DFT results

When maldonite (BiAu2) (at 4 GPa) is calculated with PBEsol (remark: without LO-TO splitting), the ω_max(Γ) is 203 cm-1.
We ran PBEsol on MgZnO2 in R3m (remark: without LO-TO splitting) and found that its ω_max(Γ) is 542 cm-1.
When VGeSi in P4/nmm, #129 is calculated with PBEsol (remark: without LO-TO splitting), the ω_max(Γ) is 376 cm-1.
When Mo3Ag in Pm-3m is calculated with PBEsol (remark: without LO-TO splitting), the ω_max(Γ) is 237 cm-1.
We ran PBEsol on rock-salt BaS in Fm-3m (+2.4% biaxial strain in the (001) plane) (remark: without LO-TO splitting) and found that its ω_max(Γ) is 163 cm-1. Experiment gives unstrained BaS (Fm-3m) a highest zone-centre phonon of 150 cm⁻¹ (infrared reflection TO mode).
We ran PET-OMAD-S (machine-learned potential) on BeNi in Pm-3m (remark: without LO-TO splitting) and found that its ω_max(Γ) is 495 cm-1.
When B1 NaF (+1% uniaxial strain along [111]) is calculated with PBEsol (remark: without LO-TO splitting), the ω_max(Γ) is 241 cm-1. As measured, unstrained NaF (Fm-3m) has a highest zone-centre phonon of 250.5 cm⁻¹.
We ran PET-OMAD-S (machine-learned potential) on MgSiO3 ilmenite (at 6 GPa) (remark: without LO-TO splitting) and found that its ω_max(Γ) is 803 cm-1. As measured, MgSiO3 (R-3) at ambient pressure has a highest zone-centre phonon of 802 cm⁻¹ (powder, 293 K, Raman spectroscopy).
When alpha-AlLiO2 is calculated with PET-OMAD-S (machine-learned potential) (remark: without LO-TO splitting), the ω_max(Γ) is 690 cm-1.
When zinc-blende InP in F-43m (+1% uniaxial strain along [111]) is calculated with PET-OMat-S+D3(BJ) (machine-learned potential) (remark: without LO-TO splitting), the ω_max(Γ) is 295 cm-1. In experiments on unstrained InP (zincblende, F-43m), the highest zone-centre phonon is 308.2 cm⁻¹ (4.2 K, quoted from earlier work).
When MoNbTa in P3m1, #156 is calculated with r2SCAN (remark: without LO-TO splitting), the ω_max(Γ) is 208 cm-1.
We ran PBEsol on GaAg2Au in P-6m2, #187 (remark: without LO-TO splitting) and found that its ω_max(Γ) is 192 cm-1.